{"formula": "RbLu2O2F3", "sg": "Cmmm", "xc": "DFT-r2SCAN", "electronic permittivity": 2.76, "lowest optical vibration at Γ [cm⁻¹]": 54, "highest vibration at Γ, with the longitudinal shift [cm⁻¹]": 621}
{"formula": "hexagonal barium dichloride", "xc": "DFT-r2SCAN", "electronic permittivity": 3.12}
{"formula": "Cd2SbSe2I3", "sg": "R3m, rhombohedral", "xc": "DFT-r2SCAN", "electronic permittivity": 8.02, "lowest optical vibration at Γ [cm⁻¹]": 10, "highest vibration at Γ, with the longitudinal shift [cm⁻¹]": 188, "mean frequency of the polar vibrations [cm⁻¹]": 35}
{"formula": "2H delafossite copper(I) aluminate", "xc": "DFT-r2SCAN", "electronic permittivity": 5.25, "lowest optical vibration at Γ [cm⁻¹]": 77, "highest vibration at Γ, with the longitudinal shift [cm⁻¹]": 881, "mean frequency of the polar vibrations [cm⁻¹]": 412, "lab value": "CuAlO2 (R-3m): electronic permittivity 5.1 (single crystal, in the basal plane, fit to refractive-index dispersion from interference fringes)"}
{"formula": "barium cadmium niobate (Ba3CdNb2O9)", "sg": "P-3m1, trigonal", "xc": "DFT-r2SCAN", "electronic permittivity": 4.62, "lowest optical vibration at Γ [cm⁻¹]": 69, "highest vibration at Γ, with the longitudinal shift [cm⁻¹]": 817, "mean frequency of the polar vibrations [cm⁻¹]": 97}
{"formula": "matlockite-type barium fluoride chloride", "sg": "P4/nmm, tetragonal", "xc": "DFT-r2SCAN", "electronic permittivity": 2.81, "lowest optical vibration [cm⁻¹]": 82, "top vibration frequency [cm⁻¹]": 337}
{"formula": "NaH2S(SeH)", "sg": "Cc, monoclinic", "xc": "DFT-r2SCAN", "electronic permittivity": 3.02, "lowest optical vibration at Γ [cm⁻¹]": 45, "highest vibration at Γ, with the longitudinal shift [cm⁻¹]": 2557}
{"formula": "SnICl", "sg": "Pmn21, orthorhombic", "xc": "DFT-r2SCAN", "electronic permittivity": 6.14}
{"formula": "BaMgAsH", "sg": "P3m1, trigonal", "xc": "DFT-r2SCAN", "electronic permittivity": 7.18, "lowest optical vibration at Γ [cm⁻¹]": 96, "highest vibration at Γ, with the longitudinal shift [cm⁻¹]": 1074, "mean frequency of the polar vibrations [cm⁻¹]": 121}
{"formula": "potassium fluoroberyllate (K2BeF4)", "sg": "Pnma, orthorhombic", "xc": "DFT-r2SCAN", "electronic permittivity": 1.95}
{"formula": "Ba2BiVO6", "sg": "Cmc21, orthorhombic", "xc": "DFT-r2SCAN", "electronic permittivity": 3.61, "lowest optical vibration at Γ [cm⁻¹]": 55, "highest vibration at Γ, with the longitudinal shift [cm⁻¹]": 867, "mean frequency of the polar vibrations [cm⁻¹]": 118}
{"formula": "LiDyO2", "sg": "P21/c, monoclinic", "xc": "DFT-r2SCAN", "electronic permittivity": 3.49, "lowest optical vibration [cm⁻¹]": 95, "highest vibration at Γ, with the longitudinal shift [cm⁻¹]": 710, "frequency of Li in step with its own copies [cm⁻¹]": 431}
{"formula": "Cs2NaBiCl6", "sg": "Fm-3m", "xc": "DFT-r2SCAN", "electronic permittivity": 2.91, "lowest optical vibration at Γ [cm⁻¹]": -18, "highest vibration at Γ, with the longitudinal shift [cm⁻¹]": 278}
{"formula": "CsKV2S6", "sg": "P1, triclinic", "xc": "DFT-r2SCAN", "electronic permittivity": 6.17, "lowest optical vibration [cm⁻¹]": 38, "highest vibration at Γ, with the longitudinal shift [cm⁻¹]": 541, "frequency of K in step with its own copies [cm⁻¹]": 76}
{"formula": "GeTaN3", "sg": "C2/m", "xc": "DFT-r2SCAN", "electronic permittivity": 8.26, "lowest optical vibration at Γ [cm⁻¹]": -37, "highest vibration at Γ, with the longitudinal shift [cm⁻¹]": 881}
{"formula": "rubidium tribromide (RbBr3)", "sg": "P2/m, monoclinic", "xc": "DFT-r2SCAN", "electronic permittivity": 7.01}